DFT results

Ca2Mg2As2IBr in Pmm2, 2 + 2 superlattice; PET-OMat-S (machine-learned potential); V/N 35.4 Å^3/atom
B₂AsSb in R3m, no. 160; LDA; V/N 15.5 Å^3/atom
SrSeO₃ in P2₁/m, no. 11; r²SCAN; V/N 15.3 Å^3/atom [observed: volume 15.29 Å³/atom (295 K, diffraction)]
TiMoSi₂ in P6̄m2, no. 187; WC; V/N 14.6 Å^3/atom
B2 LiMg; vdW-DF; V/N 20.6 Å^3/atom
Al₂VSbO₈ in P3m1, no. 156, 2 + 2 superlattice; PET-OMat-S (machine-learned potential); V/N 22.9 Å^3/atom
Nb₂TiMoN₄ in P3̄m1, no. 164, 1 + 1 superlattice; MACE-MPA-0 (machine-learned potential); V/N 10.4 Å^3/atom
Mg₃In₃Ge₂ in Pm, no. 6; RPBE; V/N 24.1 Å^3/atom
Ba₃SrBiSb in Imm2, no. 44, 1 + 1 superlattice; GGA-PBE; V/N 44.0 Å^3/atom
ordered Ta₀.₅Nb₀.₅SiC₂ in P3m1, no. 156, 1 + 1 superlattice; GGA-PBEsol; V/N 12.2 Å^3/atom
ordered In₀.₅Ga₀.₂₅Al₀.₂₅Sb in Pm, no. 6; PET-OMat-S (machine-learned potential); V/N 33.3 Å^3/atom
TaTiCN in P3m1; PET-OMat-S (machine-learned potential); V/N 11.0 Å^3/atom